Calculated properties

Bi2HgSn2 [I4/mmm]
functional: HSE06
mean atomic volume: 36 Å³/atom

D019 Fe3Ga, [0001] axis strained by +2%, remaining dimensions unchanged
functional: r²SCAN
density of electronic states g(E) within roughly 0.2 eV on either side of the Fermi level: 0.492 states/eV per atom
spin polarization P close to the Fermi level: -31.01 %
maximum atom-resolved spin moment: 2.541 μ_B
observed: unstrained Fe3Ga (Fm-3m): ordered moment = 1.7 μB (for Fe)

FePt5 [Cmmm], collinear AFM, moments changing sign from one (110) plane to the next
functional: N12
magnetization M: 0.0 μB per atom

C7Si4Ti3 [R3m], pressurized to 3 GPa
functional: PBEsol
median optical transition energy E_med: 3.675 eV